Compound & Space group & System & Theory & Cell volume per atom [A^3/atom] & measured \\
\hline
KLiMgSe$_2$ & I-4m2 & - & DFT-PBEsol & 24.5 & - \\
Co2HfSi2 & I4/mmm & - & r2SCAN+SOC & 13.1 & - \\
GeFBr & Pmn21 & - & r2SCAN+rVV10 & 21.5 & - \\
CsHS (cesium bisulfide) & R3m & - & DFT-HSE06 & 32.0 & - \\
AgCNS & R3m & - & PET-OMAD-S (machine-learned potential) & 21.7 & AgCNS (C2/c): volume = 17.71 Å³/atom (diffraction) \\
CdAlSiN$_3$ & P2$_1$ & - & DFT-r2SCAN & 11.3 & - \\
NbRuSb half-Heusler & - & -1.2% isotropic strain within the (001) plane & MACE-MPA-0 (machine-learned potential) & 19.4 & - \\
SnGeSi & C2/m & -2.4% biaxial strain in the (100) plane & DFT-PBEsol & 24.4 & - \\
ordered Mn$_2$Ga$_{0.5}$Al$_{0.5}$ & Cmmm & -2.4% isotropic strain within the (001) plane & PET-OMat-S (machine-learned potential) & 11.2 & - \\
La$_2$Rh & R-3m & -2.4% isotropic strain within the (0001) plane & optB88-vdW & 32.4 & - \\
Pt$_2$CuAl & Cmmm & - & PET-OMAD-S (machine-learned potential) & 13.6 & - \\
ordered Cs$_{0.5}$Rb$_{0.5}$H & R3m & - & DFT-PBEsol & 27.8 & - \\
CuCdInS3 & Cm & - & DFT-PBEsol & 22.1 & - \\
Mg2CoZn2Cu & C2/m & - & r2SCAN+rVV10 & 14.2 & - \\
In3Ga2P4Sb & R3m & +1.6% biaxial strain in the (0001) plane & PET-OMAD-S (machine-learned potential) & 25.4 & - \\
Cs3K2AgSb2 & R-3m & - & DFT-PBEsol & 40.1 & - \\
NbFe$_5$ & F-43m & pressure: 6 GPa & DFT-r2SCAN & 12.5 & - \\
ScTaO$_4$ (scandium orthotantalate) & C2/c & -3.6% isotropic strain within the (001) plane & DFT-HSE06 & 10.6 & - \\
Ac$_4$N$_2$Se$_2$O & Cm & - & DFT-PBEsol & 27.8 & - \\
Zr2N & P42/mnm & - & r2SCAN+SOC & 16.1 & - \\
Pt2Rh3Au4 & Fmm2 & - & DFT-r2SCAN & 15.8 & - \\
IrAg$_2$Co$_3$ & P2/m & - & SevenNet-l3i5 (machine-learned potential) & 13.9 & - \\
PtNiCu$_2$ & I4/mmm & - & vdW-DF2 & 14.0 & - \\
Ni$_2$Al & Cmc2$_1$ & pressure: 2.5 GPa & EAM (force field) & 11.4 & - \\